First-principles data

NbCu [P4/mmm] was studied in PET-MAD-S 1.6 (machine-learned potential), where its volume equals 14.7 Å³/atom.
AgCu2Ti [I-4m2] was studied in HSE, where its density of states within about 0.2 eV of the Fermi level equals 0.517 states/eV per atom and its mean Fermi velocity equals 3.984 10⁵ m/s.
Hf5Si [R32] was studied in PET-OMat-S (machine-learned potential), where its lowest optical phonon at the zone centre (negative if imaginary) equals 43.20 cm⁻¹.
In experiments on BaZrF6 (Cmme), the volume is 15.02 Å³/atom (293 K, diffraction). BaZrF6 [Cmme] was studied in SevenNet-l3i5+D3(BJ) (machine-learned potential), where its volume equals 15.4 Å³/atom.
Within GGA-PBEsol, Ba3OS2 [P-3m1] (+2.4% uniaxial strain along [1-100]) is found to have a lowest optical phonon at the zone centre (negative if imaginary) of 25.01 cm⁻¹.
Cd3SnSe4 [I-42m] (cell parameters taken from Cd3ZnSe4) was studied in r2SCAN0, where its computed smallest direct gap equals 2.546 eV.
Within TPSS, Rh3PtGa2 [P2/m] (+3% biaxial strain in the (001) plane, other dimensions held) is found to have a density of states within about 0.2 eV of the Fermi level of 0.764 states/eV per atom.
Cd2Br3Cl3 [C2] (at 0.5 GPa) was studied in GGA-PBEsol, where its lattice constant a equals 11.14 Å, its lattice constant c equals 7.593 Å, its density equals 3.963 g/cm³, its mean distance to the nearest neighbour equals 2.470 Å, its shortest distance from Cl to its first shell of neighbours equals 2.396 Å and its longest distance from Cl to its first shell of neighbours equals 2.500 Å.
Within vdW-DF-cx, Ir2PdGa3 [P4/mmm] is found to have a density of states within about 0.4 eV of the Fermi level of 0.262 states/eV per atom.
NiIr5 [P-6m2] was studied in GGA-PBEsol, where its density of states within about 0.2 eV of the Fermi level equals 1.250 states/eV per atom, its shear modulus (Hill average) equals 148.5 GPa, its Young's modulus (Hill average) equals 391.1 GPa, its elastic constant C11 equals 621.8 GPa, its elastic constant C12 equals 219.6 GPa and its elastic constant C13 equals 227.5 GPa.
Sr3PdAs4 [Immm] was studied in BEEF-vdW, where its energy of formation equals -0.89 eV/atom.
In experiments on CaSi2 (layered Zintl phase, R-3m), the highest zone-centre phonon is 415 cm⁻¹ (powder, Raman spectroscopy). Within HSE, AlB2-type CaSi2 (remark: without LO-TO splitting) is found to have a top optical phonon of 453 cm-1.
Li2Al2Se3Te [C2] was studied in PET-OMAD-S (machine-learned potential), where its energy of formation equals -0.95 eV/atom.
Ba2HFCl2 [P-4m2] was studied in optB88-vdW (remark: doubtful), where its hole mass (harmonic mean over directions) equals 3.709 m_e.
Lu2Se3 [P-3m1] was studied in SevenNet-l3i5+D3(BJ) (machine-learned potential), where its volume equals 26.3 Å³/atom.
Within r²SCAN, Ti3Mg2 [R-3m] is found to have a lowest optical phonon at the zone centre (negative if imaginary) of 161.9 cm⁻¹.